Calculated properties

When V2Pd [P4/nmm, no. 129] is calculated with r2SCAN (remark: doubtful: two programs disagree under PBEsol), the index of refraction at 589 nm is 3.554, the optical extinction coefficient at a wavelength of 589 nm is 4.287 and the index of refraction at 193 nm is 0.939. When a two-dimensional (2D) nanosheet of GaTeSiAs (bilayer, 180° twist, Te on top of Si) is calculated with HSE06+D3 (remark: doubtful), the E_vac − E_VBM is 5.8 eV. Experimentally, PtAl2 (Fm-3m) has a volume of 17.20 Å³/atom (diffraction). We ran EAM (force field) on fluorite-type PtAl2 [Fm-3m] and found that its V/N is 17 A^3/atom. We ran HSE06 on CsRbMgCdSb2 [Pm, no. 6] (superlattice with 2/2 periodicity) and found that its average electron effective mass is 0.23 m_e.